{"formula": "Nb2MoO6", "sg": "P42/mnm", "xc": "PET-OMat-S (machine-learned potential)", "remark": "doubtful: it relaxed to a cell whose proportions differ from the given one's by over 8%; without LO-TO splitting", "top optical phonon [cm-1]": 661}
{"formula": "Pd", "sg": "Fm-3m", "xc": "r2SCAN meta-GGA", "density of states within about 0.2 eV of the Fermi level [states/eV per atom]": 2.079, "mean Fermi velocity [10⁵ m/s]": 2.859}
{"formula": "Zr2Al", "sg": "I4/mcm", "case": "+0.5% biaxial strain in the (001) plane", "xc": "SevenNet-l3i5 (machine-learned potential)", "volume [Å³/atom]": 21.2}
{"formula": "Eu2ZnAl3", "sg": "R-3m", "xc": "DFT (PBEsol)", "energy of formation [eV/atom]": -0.42}
{"formula": "zinc-blende CdS", "sg": "F-43m", "case": "under an applied pressure of 6 GPa", "xc": "DFT (PBEsol)", "remark": "without LO-TO splitting", "top optical phonon [cm-1]": 270, "lab value": "CdS (F-43m): highest zone-centre phonon 246 cm⁻¹ (film, 4.1 nm, 100 K, in situ resonant Raman)"}
{"formula": "Tl2InSbS4", "sg": "I-42m", "xc": "DFT (PBE)", "lattice constant a [Å]": 7.873, "lattice constant c [Å]": 7.802, "density [g/cm³]": 5.313, "mean distance to the nearest neighbour [Å]": 2.689}
{"formula": "Au2In2SeS3", "sg": "C2", "xc": "r2SCAN+D3(BJ)-ATM", "energy of formation [eV/atom]": -0.47}
{"formula": "HfZr3N4", "sg": "P-6m2", "case": "under biaxial strain of -2.25% in the (0001) plane", "xc": "DFT (PBEsol)", "strain normal to the (0001) plane [%]": 1.243}
{"formula": "Ni2GeSi", "sg": "Pmm2", "case": "ε = +2.4% along [001], all other strain components zero", "xc": "MACE-MPA-0 (machine-learned potential)", "energy relative to the unstrained cell [meV/atom]": 7.532, "uniaxial stress, positive in tension [GPa]": 7.620}
{"formula": "LaCrGe3", "sg": "P63/mmc", "xc": "r2SCAN meta-GGA", "density of states within about 0.2 eV of the Fermi level [states/eV per atom]": 0.405, "spin polarisation near the Fermi level [%]": 33.07, "largest spin moment on one atom [μB]": 2.349, "lab value": "ordered moment 1.25 μB (hexagonal BaNiO3-type, for Cr)"}
{"formula": "stannite Cu2HgSnSe4", "xc": "SevenNet-l3i5 (machine-learned potential)", "volume [Å³/atom]": 25.6, "lab value": "volume 24.25 Å³/atom (diffraction)"}
{"formula": "Ge3Si5", "sg": "Pm", "xc": "GFN1-xTB (tight binding)", "volume [Å³/atom]": 22.8}